When Nb2RbO5 [No. 65] is calculated with r²SCAN, the N(E) within ~0.4 eV of E_F is 0.207 states/eV per atom.

We ran GGA-PBEsol on TlInS2-II [R-3m] and found that its cell volume per atom is 23 Å³ per atom. Experimentally, TlInS2 (R-3m) has a volume of 23.39 Å³/atom (diffraction).